DFT results

According to DFT (LDA), tetragonal RuPt₃ in P4/mmm (remark: doubtful) has an average DOS within approximately ±0.2 eV of the Fermi level of 1.170 states/eV per atom. According to DFT (LDA), CuHgCo2S4 in P2/m (remark: doubtful: it includes the strain energy of another functional's geometry) has a HgCoS₂–CuCoS₂ mixing energy (R-3m endmembers as reference) of 16.07 meV per atom. At the DFT-PBEsol level, Zr at the Hf position (site 1 of 2) in tetragonal CaHf₃Pd₁₂ in P4/mmm (on 1 of 6 sublattice sites) shows a substitution energy of 0.2 eV. According to DFT-r2SCAN, Ru4SiGe in Pmn21 has a D_calc of 10.42 g/cm^3, a mean NN distance of 2.471 Å, an a-axis lattice constant of 4.054 Å, a lattice constant b of 5.321 Å, a lattice constant c of 7.459 Å and an average distance from Si to its 10 nearest neighbors of 2.603 Å. At the DFT-PBEsol level, hexagonal Ti₂VC in P6₃/mmc shows an average DOS within approximately ±0.2 eV of the Fermi level of 1.086 states/eV per atom. According to DFT-PBEsol, neutral Sr on the Li site in cubic Li₃SrNb₄O₁₂ in Im-3 (40-atom supercell, referenced to the pure elements) has an E_f of -0.7 eV. According to MACE-MPA-0 (machine-learned potential), the (100) surface of SrRhNiSb2 in P4/nmm (4.5 Å film) has an E_surf of 0.7 J/m^2. According to DFT-HSE06, the (10-10) face of hexagonal Mg₃RhAl₃Si₂ in P-62m (film 17.4 angstroms in thickness) has a workfunction of 4.0 eV. According to DFT-HSE06, trigonal CsSrSbBr₆ in P312 has a calculated Eg of 3.9 eV. According to r2SCAN+D3(BJ), the (010) surface of Ag2GeS2Te in Imm2 (11.9 Å film) has an E_surf of 0.4 J/m^2. At the DFT-PBEsol level, Ti substituting for Hf (site 1 of 3) in Hf5N4 in R-3m (1 in 20) shows an average DOS within approximately ±0.4 eV of the Fermi level of 0.447 states/eV per atom. At the DFT-r2SCAN level, the (11-20) face of trigonal YZr₃C₂S₂ in P3m1 (film 3.4 angstroms in thickness) shows an average DOS within approximately ±0.2 eV of the Fermi level of 0.535 states/eV per atom. At the MS-PBEl level, the (100) face of tetragonal BaLaBi in I4/mmm (film 9.9 angstroms in thickness) (remark: doubtful: it includes the strain energy of another functional's geometry) shows an E_surf of 0.5 J/m^2. According to DFT (LDA), the (110) face of monoclinic Y₂PdGe in P2₁/m (film 10.0 angstroms in thickness) (remark: doubtful: it includes the strain energy of another functional's geometry) has an E_surf of 1.7 J/m^2. According to DFT-PBEsol, neutral Sc on the Cu site (site 3 of 3) in monoclinic CaSc₂Cu₉ in C2/m (36-atom supercell, referenced to the pure elements) has an E_f of 0.5 eV. At the HISS level, the (311) face of fluorite calcium difluoride (film 11.5 angstroms in thickness) shows a calculated Eg of 8.5 eV. Measurements on bulk CaF2 (Fm-3m) find a band gap of 12.0 eV. At the DFT-r2SCAN level, the (010) face of monoclinic Sc₃SiTe₂ in C2/m (film 18.0 angstroms in thickness) shows an average DOS within approximately ±0.2 eV of the Fermi level of 0.440 states/eV per atom. At the r2SCAN+rVV10 level, W substituting for V in KVCl6 in F-43m (1 in 4) shows a total magnetic moment per cell of 1 Bohr magnetons and a maximum spin magnetic moment on a single atom of 0.334 Bohr magnetons. At the DFT-HSE06 level, neutral Se on the S site (site 1 of 2) in monoclinic Cd₅S₂SeTe₂ in Cm (supercell of 30 atoms) shows a calculated largest gap near EF of 1.316 eV and a calculated energy separation between the highest filled and lowest empty states of 1.316 eV. At the DFT-r2SCAN level, C at the B position (9-fold site) in monoclinic Ba₂Pd₅B₄ in C2/m (on 1 of 12 sublattice sites) shows an average DOS within approximately ±0.4 eV of the Fermi level of 0.245 states/eV per atom. According to DFT-PBEsol, a (110) thin film of MoCr (≈10 Å thick, Cr → Fe substitution at the outermost Cr sites) has a workfunction of 4.5 eV. According to DFT (LDA), Se at the Br position (site 1 of 4) in orthorhombic cesium tetrabromothallate in P2₁2₁2₁ (Se doping level: 3.12%) has a total magnetic moment per cell of 1 Bohr magnetons and a maximum spin magnetic moment on a single atom of 0.781 Bohr magnetons. At the mBEEF level, a neutral vacant Th site in hexagonal RaThN₂ in P6₃/mmc (supercell of 32 atoms) shows a calculated largest gap near EF of 0.592 eV and a calculated energy separation between the highest filled and lowest empty states of 0.000 eV. At the DFT-r2SCAN level, neutral Cu on the Ta site (14-fold site) in hexagonal Ta₄Cu₃ in P6/mmm (supercell of 28 atoms) shows an average outward breathing displacement of the defect's nearest neighbours of -0.015 Å and a maximum displacement of a host atom from its unrelaxed position of 0.041 Å.